Sr$_2$Sn(101) (Pnma)/Sr$_4$As$_2$O(001) (I4/mmm) by r²SCAN+rVV10 => work of interfacial separation 0.824 J m-2, shortest interatomic distance across the interface 3.01 angstrom, interface dipole (ID) 0.327 eV
Al$_2$O$_3$–V$_3$Ni interface by r2SCAN meta-GGA (remark: a learned potential made the glass) => work function Φ of the detached electrode 3.98 eV, unrelaxed work of separation 2.65 J m-2
rhombohedral Sb$_2$Te$_3$ by r2SCAN meta-GGA => elastic shear modulus 15 GPa, Young's modulus E 36 GPa [lab value: shear modulus 18 GPa (polycrystal, 300 K, resonant ultrasound), Young's modulus 45 GPa (polycrystal, 300 K, resonant ultrasound)]
Co$_2$Si(001) (Pnma)/WP$_2$(021) (Cmc2$_1$) by r²SCAN+rVV10 => work of interfacial separation 3.39 J m-2, shortest interatomic distance across the interface 2.08 angstrom, CPD -0.601 eV